Formula  Symmetry  Theory  Result  lab value
CaMg$_{2}$Rh  Cmcm, #63  r2SCAN  total solar absorptance of a smooth, flat surface 33 %; plasmonic FOM (−Re ε/Im ε) at 633 nm 0.68; R(633 nm) 62 %; luminous transmittance in daylight (10 nm film) 34 %; reflectance difference between polarizations at 633 nm 21 points; median-to-maximum ratio of the plasma frequencies along the three principal axes 0.85  -
KLaS$_{4}$Si  P2$_{1}$, #4  r²SCAN+rVV10  magnetic moment 0.00 μ_B/atom  -
CdGeMgSe$_{4}$  I-4, #82  r2SCAN  volume 26.8 Å³/atom  -
Cl$_{2}$Li$_{6}$O$_{4}$Si  F-43m, #216  r²SCAN+rVV10  ρ 2.15 g/cm^3; energy relative to competing phases 35 meV atom⁻¹; cohesive energy 4.60 eV/atom  -
BaO$_{7}$Si$_{2}$Ti  P4bm, #100  r2SCAN  magnetic moment 0.00 μ_B/atom  -
Br$_{4}$Cl$_{2}$MgSn$_{2}$  C2/m, #12  G₀W₀@r²SCAN  theoretical G0W0 band gap to which the spectrum is shifted 4.05 eV; theoretical E$_{g}$^QP (G₀W₀) 4.05 eV  -
IrO$_{4}$Pd  P2/m, #10  r2SCAN  ρ 9.39 g/cm^3; energy relative to competing phases -20 meV atom⁻¹; cohesive energy 4.48 eV/atom; density of states at the Fermi energy 0.12 per eV per atom  -
Ag$_{2}$BaS$_{4}$Si  I222, #23  DD-r²SCANH with spin-orbit coupling  theoretical bandgap 2.43 eV  Ag2BaS4Si (I-42m): band gap 2.32 eV (powder, diffuse reflectance)